At the PBEsol level, Zn4As2IBr (space group No. 82) (remark: doubtful) shows a mean electronic relative permittivity of 7.882 and a long-wavelength refractive index (mean over directions) of 2.807.

According to r²SCAN+D4, KNaCa2I2Br4 (space group Amm2) has a mean electronic relative permittivity of 3.089 and a long-wavelength refractive index (mean over directions) of 1.757.

According to PBEsol, GaAlSe3 (space group No. 9) (remark: doubtful) has a mean electronic relative permittivity of 7.192 and a long-wavelength refractive index (mean over directions) of 2.682.

According to PBEsol, CsRbSr2As2 (space group No. 99) (remark: doubtful) has a mean electronic relative permittivity of 6.287 and a long-wavelength refractive index (mean over directions) of 2.507.

At the LDA level, Li2ClBr (space group No. 115) (under 0.5 GPa) shows a mean electronic relative permittivity of 2.737, a long-wavelength refractive index (mean over directions) of 1.655 and a birefringence (extraordinary less ordinary index) of -0.002.

According to r2SCAN, Ca2LaNbO6 (space group C2/m) has a mean electronic relative permittivity of 4.324 and a long-wavelength refractive index (mean over directions) of 2.079.

At the PBEsol level, BaPbWO6 (space group No. 149) (under 6 GPa) shows a mean electronic relative permittivity of 5.221 and a long-wavelength refractive index (mean over directions) of 2.285.

According to PBEsol, GeO2 (space group No. 122) has a mean electronic relative permittivity of 2.821, a long-wavelength refractive index (mean over directions) of 1.680 and a birefringence (extraordinary less ordinary index) of 0.014. When GeO2 (P42/mnm) is measured, the electronic permittivity is 4.1 (in the basal plane). When GeO2 (amorphous) is measured, the refractive index is 1.607 (at 589 nm). When GeO2 (hexagonal, P3121) is measured, the size of the birefringence is 0.04.

At the LDA+U level, MgTiO3 (space group Pm-3m) shows a mean electronic relative permittivity of 5.785, a long-wavelength refractive index (mean over directions) of 2.405 and a birefringence (extraordinary less ordinary index) of 0.000. Experiment gives MgTiO3 (geikielite (hexagonal), R-3) a refractive index of 2.19 (mean index).

At the AK13 level, MgCdZnTe2Se (space group No. 5) shows a mean electronic relative permittivity of 5.506 and a long-wavelength refractive index (mean over directions) of 2.347.

According to PBEsol, K2CaSn2S4 (space group No. 12) (under biaxial strain of +1.2% in the (100) plane) (remark: doubtful) has a mean electronic relative permittivity of 5.777 and a long-wavelength refractive index (mean over directions) of 2.404.

According to PBEsol, Ti2Pt2AlSb (space group No. 122) (remark: doubtful) has a mean electronic relative permittivity of 20.24, a mean lattice thermal conductivity at 300 K of 15.36 W/(m K), a lattice thermal conductivity across the c axis at 300 K of 15.73 W/(m K), a lattice thermal conductivity along the c axis at 300 K of 14.62 W/(m K), a mean lattice thermal conductivity at 300 K with a single isotope of each element of 15.51 W/(m K) and a long-wavelength refractive index (mean over directions) of 4.499.

According to AK13, K5AgO2Te (space group No. 123) has a mean electronic relative permittivity of 2.753 and a long-wavelength refractive index (mean over directions) of 1.659.

According to BLYP, CsNaGe2H6 (space group No. 6) has a mean electronic relative permittivity of 3.191 and a long-wavelength refractive index (mean over directions) of 1.786.

At the r2SCAN level, K6F4BrCl (space group C2/m) shows a mean electronic relative permittivity of 2.089 and a long-wavelength refractive index (mean over directions) of 1.446.

According to r²SCAN+D4, Ga2Te5 (space group I4/m) has a mean electronic relative permittivity of 12.08 and a long-wavelength refractive index (mean over directions) of 3.476.